formula  space group  case  experimental value  theory  remark  result
MnSe2O5  C2/c  -  MnSe2O5 (ZnSe2O5 type, Pbcn): density 4.2 g/cm³ (single crystal)  HSE06  -  lattice constant a 8.030 Å; lattice constant b 10.96 Å; lattice constant c 5.964 Å; density 4.165 g/cm³; mean distance to the nearest neighbour 1.740 Å; β of the conventional cell 117.1 °
Ga2SeTe2  Cm  Sb-on-Te substitution (Sb_Te), site fraction 1/14  -  HSE06  -  substitution energy 1.5 eV
Ta2VO6  P42/mnm  (100) surface, 4.8 Å film  -  r2SCAN  not the ground state  mean distance to the nearest neighbour 1.886 Å; distance between the film's outermost nuclei 4.494 Å; shortest distance between two atoms 1.805 Å
NiAs-type ScTe  -  B-on-Te substitution (B_Te), 25% B doping  -  r2SCAN-L  -  density of states within about 0.4 eV of the Fermi level 0.802 states/eV per atom
ReMoS4  Pmmn  2D sheet, layer count 1  -  rev-vdW-DF2  -  formation energy -0.7 eV per atom
ordered Cd0.25Hg0.25Zn0.5Se0.125S0.875  Pm  -  -  Stillinger-Weber (force field)  -  bulk modulus 77 GPa
Au5Ag2Cu  I4/mmm  (100) surface, 10.0 Å film  -  PBEsol  -  surface energy 1.2 J/m²
MoNbTaP3  Cm  (010)-oriented surface, 6.5 Å thick film  -  r2SCAN  -  mean distance to the nearest neighbour 2.433 Å; distance between the film's outermost nuclei 5.162 Å; shortest distance between two atoms 2.364 Å
Al3CuAg4  P2/m  neutral Ag-site vacancy (V_Ag) (next to 4 Ag, 4 Al and 4 Cu), 32-atom supercell, elemental reference states  -  r2SCAN  -  formation energy 0.8 eV
CuAsSe  Pnma  -  CuAsSe (Pbcn): volume 21.29 Å³/atom (diffraction)  PBEsol  -  volume 21 Å³ per atom
Fe3N2  Pnma  (100)-oriented surface, 8.5 Å thick film  -  PBEsol  doubtful  net magnetic moment 0.6 μB per atom
CuSrO2  -  (100) slab, ca. 9 Å thick  -  optB88-vdW  -  computed band gap 0.0 eV
Zr2La2GeO9  C2/m  neutral Zr antisite on the La site (Zr_La) (14-fold site), cell size N_atoms = 28  -  HSE06  -  computed widest gap near the Fermi level 4.576 eV; computed gap between filled and empty levels 0.000 eV
CuAgPt2Sc4  R-3m  neutral Sc antisite on the Pt site (Sc_Pt), 32-atom supercell, elemental reference states  -  PBEsol  -  formation energy 3.4 eV
FeCaPN  P4/nmm  -  -  PBEsol+DMFT  -  largest lasting moment of a d shell in the paramagnet 0.158 μB; largest instantaneous moment of a d shell 1.619 μB
K4RbCsBr6  C2/m  -  -  PET-MAD-S 1.6 (machine-learned potential)  -  bulk modulus 13 GPa
PbAu2Yb2  P4/mbm  As-on-Pb substitution (As_Pb), site fraction 1/6  -  HISS  -  density of states within about 0.4 eV of the Fermi level 0.318 states/eV per atom
BaHOBr  Pnma  (010)-oriented surface, 8.6 Å thick film  -  HSEsol+SOC  -  computed smallest direct gap 5.289 eV
InSc4Y2N7  Imm2  neutral N-site vacancy (V_N) (site 1 of 7), 28-atom supercell, elemental reference states  -  r2SCAN  -  formation energy 2.8 eV
Rh3Mg2Ge2  R-3m  neutral Ge antisite on the Rh site (Ge_Rh) (14-fold site), 28-atom supercell, elemental reference states  -  r2SCAN-L  doubtful: it includes the strain energy of another functional's geometry  formation energy 2.0 eV
LaRhAsF  P4/nmm  (100) surface, 12.0 Å film  -  AM05  doubtful: it includes the strain energy of another functional's geometry  surface energy 1.0 J/m²
TiHf2N2O3  Amm2  -  -  r2SCAN  -  volume 13 Å³ per atom
SrHN  Pnma  (010)-oriented surface, 5.8 Å thick film  -  r2SCAN  -  surface energy 0.9 J/m²
InSc3C  R-3m  P-on-C substitution (P_C), site fraction 1/7  -  OFR2  doubtful: it includes the strain energy of another functional's geometry  substitution energy -0.1 eV
ZrLaAs  P4/nmm  (001)-oriented surface, 8.2 Å thick film  -  PBEsol  -  computed band gap 0.0 eV
Ag2GeS2Se  Cmc21  (110) surface, 18.0 Å film  -  HSE12s  -  computed smallest direct gap 1.965 eV
Pt3PdSr2Sb4  P-4m2  -  -  HSE06  -  density of states within about 0.4 eV of the Fermi level 0.398 states/eV per atom
SnGaRu2Sc4  R-3m  Al-on-Ga substitution (Al_Ga), site fraction 1/4  -  r2SCAN+SOC  -  substitution energy 0.3 eV
Ir2Cr  Cmcm  (001)-oriented surface, 10.6 Å thick film  -  PBEsol  -  density of states within about 0.2 eV of the Fermi level 1.059 states/eV per atom
BaIrNiCu  R3m  -  -  optB86b-vdW  doubtful: it includes the strain energy of another functional's geometry  formation energy -0.1 eV per atom
Cd2AlAg3Ba3Ge6  F222  -  -  r2SCAN  -  density of states within about 0.4 eV of the Fermi level 0.252 states/eV per atom; energy of mixing from BaAgAlGe2 and BaAgCdGe2 in the I-4m2 structure -8.641 meV/atom
Sc2GeO2  I4/mmm  -  -  HSE06  -  density of states within about 0.4 eV of the Fermi level 0.162 states/eV per atom